Simulation summary

Compound  Space group  System  Theory  Remark  Result  expt.
ClDyO  P4/nmm, No. 129  -  PBEsol+U  -  calculated band gap 3.59 eV  optical gap 5.72 eV (tetragonal PbFCl-type, powder, diffuse reflectance spectroscopy)
Hf2O  Pnnm, No. 58  -  DFT (PBEsol)  -  density of states within about 0.2 eV of the Fermi level 0.313 states/eV per atom  -
Ta2WTe6  C2/m  -  r²SCAN+D3(BJ)  -  density of states within about 0.4 eV of the Fermi level 0.298 states/eV per atom  -
Ag2BaPd(11-20)  R-3m, No. 166  t_film = 6.9 Å  HLE17  -  work function 3.59 eV  -
In2GaAlN4  Amm2  -  DFT-LDA  -  calculated widest gap near the Fermi level 0.731 eV; calculated gap between filled and empty levels 0.731 eV  -
Mn2PtNi9  P-3m1  (0001) surface, 6.1 Å film  r2SCAN meta-GGA  doubtful: it includes the strain energy of another functional's geometry  surface energy 2.18 J/m²  -
Pt2Sn3(11-20)  R-3c, No. 167  t_film = 10.2 Å  DFT-LDA  -  density of states within about 0.2 eV of the Fermi level 0.494 states/eV per atom  -
Ca2NP3SnZr  Pm, No. 6  -  GAM  -  density of states within about 0.4 eV of the Fermi level 0.117 states/eV per atom; energy of mixing from Ca2ZrSnN4 and Ca2ZrSnP4 in the P2/m structure 26.78 meV/atom  -
Ba2PtSi(010)  Amm2, No. 38  t_film = 5.0 Å  DFT (PBEsol)  -  density of states within about 0.2 eV of the Fermi level 0.702 states/eV per atom  -
BiCaFe2O6  R3, No. 146  -  DFT (PBEsol)  doubtful  bulk modulus 146 GPa  -
PtSi2Y3Zn3  -  slab cut parallel to the (10-10) plane, around 12 Å in thickness, indices relative to the ordered structure's axes, outermost Y exchanged for La  DFT (PBEsol)  -  density of states within about 0.2 eV of the Fermi level 0.523 states/eV per atom  -
CoNi2Si4V2(11-20)  P3m1, No. 156  t_film = 7.5 Å  DFT (PBEsol)  -  net moment 0.32 μB per atom  -